Within r²SCAN, gallium at the boron position in Sc2Ni6B (space group Fm-3m, cubic) (1 in 4) is found to have a lattice constant a of 7.602 Å, a mean distance from the doped site to its 6 nearest neighbours of 2.277 Å and a change in volume per atom of 3.733 %.
Fe3SnGe (space group R-3m, rhombohedral) was studied in GGA-PBEsol, where its lattice constant a equals 5.022 Å, its lattice constant c equals 19.80 Å, its density equals 8.269 g/cm³, its mean distance to the nearest neighbour equals 2.508 Å and its shortest distance between two atoms equals 2.454 Å.
Pt5Se6Te4 (space group P-3m1, trigonal) was studied in r2SCAN+D3(BJ), where its lattice constant a equals 3.870 Å and its lattice constant c equals 25.69 Å.
hexagonal dilithium peroxide (space group P63/mmc, hexagonal) was studied in GGA-PBEsol, where its lattice constant a equals 3.125 Å, its lattice constant c equals 7.559 Å, its density equals 2.383 g/cm³, its mean distance to the nearest neighbour equals 1.787 Å and its mean distance from Li to its 6 nearest neighbours equals 2.043 Å. When it is measured, a = 3.142, c = 7.65 Å (experimental geometry quoted from Föppl) and the density is 2.297 g/cm³.